Computed values

| crystal | space group | case | functional | remark | result | experiment |
|---|---|---|---|---|---|---|
| IrPd2Te6 | P-31m | - | r²SCAN | - | DOS within ~0.4 eV of EF 0.372 states/eV per atom | - |
| Ba2AuN2 | P-1 | neutral N monovacancy, 30-atom host supercell, chemical potentials taken from the elemental phases | r2SCAN+D3(BJ)-ATM | - | ΔEf 0.93 eV | - |
| Hf2TiSi2 | P4/mbm | - | r²SCAN | - | a 6.800 angstrom; unit cell dimension c 3.700 angstrom; ρ_calc 8.948 g/cm^3; average nearest-neighbor distance 2.574 angstrom; minimum interatomic distance 2.424 angstrom | - |
| Mg2AuAg | P4/mmm | - | r²SCAN | - | DOS within ~0.4 eV of EF 0.271 states/eV per atom | - |
| CdHg3SSe3 | Amm2 | - | B1WC | doubtful: it includes the strain energy of another functional's geometry | formation energy referenced to the Amm2 phases of Cd4SSe3 and Hg4SSe3 1.793 meV per atom | - |
| Ti3Cu2O(001) surface | P4132 | film thickness 5.0 Å | r²SCAN | - | average nearest-neighbor distance 2.129 angstrom; film thickness (nucleus to nucleus) 4.030 angstrom; minimum interatomic distance 1.929 angstrom | - |
| MgIr2In | Fm-3m | - | r²SCAN | - | a 6.315 angstrom | - |
| V2Se3 | - | neutral Se vacancy (site 3 of 3) in a sheet, 30-atom cell | HISS | - | calculated width of the largest electronic gap close to EF 0.359 eV; calculated HOMO-LUMO energy gap ΔEHL 0.359 eV | - |
| IrRhZnSn(110) surface | F-43m | film thickness 8.8 Å | HSEsol | - | E_vac − EF 4.94 eV | - |
| Ca3Ga4Al2 | C2/m | (010) surface, 6.6 Å film | HSE06 | - | calculated band-gap energy 0.00 eV | - |
| CrPO5 | - | N substitutional on P in a sheet, site fraction 1/4 | HSE06 | - | valence band maximum below the vacuum level 8.74 eV | - |
| LiO2Cl | P42/ncm | - | r2SCAN+D3(BJ) | - | volume 13.5 Å^3/atom | volume 14.35 Å³/atom (293 K, diffraction) |
| Heusler MnCo2Si | - | Au substitutional on Co, site fraction 1/16 | AM05 | - | DOS within ~0.4 eV of EF 0.482 states/eV per atom; spin polarisation near the Fermi level 11.25 %; net magnetic moment of the simulation cell (spin only) 41.62 μB; largest local magnetic moment (spin contribution) 3.093 μB | - |
| MgCd2Zn3O6 | Pm | Hg substitutional on Cd (site 1 of 2), site fraction 1/4 | GGA-PBEsol | - | substitutional energy 1.59 eV | - |
| 6R-TaSe2 | R3m | Ge substituting for Se (site 1 of 4), 1 in 16 | HSE06+D3(BJ) | doubtful: the cells may differ in a second way, such as a distortion that only some of them made, so their differences needn't come from the stated change | DOS within ~0.4 eV of EF 0.368 states/eV per atom | - |
| Al2Te2ClBr | Cm | neutral Al monovacancy (next to 1 Br), 36-atom host supercell, chemical potentials taken from the elemental phases | HSE06+D3(BJ) | doubtful: it includes the strain energy of another functional's geometry | ΔEf 3.70 eV | - |
| Y3Sc7(100) surface | C2/m | film thickness 8.3 Å | HSE06 | - | DOS within ~0.2 eV of EF 1.546 states/eV per atom | - |
| MoP | Pnma | - | HSEsol | - | calculated band-gap energy 0.00 eV | MoP (P-6m2): band gap 0 eV (a metal, no gap) |
| Co2NiAl3 | P3m1 | - | PET-OMat-S (machine-learned potential) | - | softest optical mode frequency at q = 0 (negative if unstable) 79.41 cm⁻¹ | - |
| BaIr(10-10) surface | P63/mmc | film thickness 11.3 Å | r²SCAN | - | calculated band-gap energy 0.00 eV | - |
| CrCuAl | P4/nmm | Cd substitutional on Al, site fraction 1/8 | HSE06 | - | DOS within ~0.4 eV of EF 0.234 states/eV per atom | - |
| B4PAs2Sb(010) surface | Cm | film thickness 8.5 Å | HSE06 | - | calculated smallest valence-to-conduction band gap at the same k-point 1.429 eV | - |
| MgAl2Se4 | I-4 | As substituting for Se, 1 in 20 | r²SCAN | - | net magnetic moment of the simulation cell (spin only) 1 μB; largest local magnetic moment (spin contribution) 0.424 μB | - |
| KFeAgF6 | C2 | (100) surface, 8.8 Å film | GGA-PBEsol | doubtful: the cells may be in different spin or electronic states, so their differences needn't come from the stated change | valence band maximum below the vacuum level 6.97 eV | - |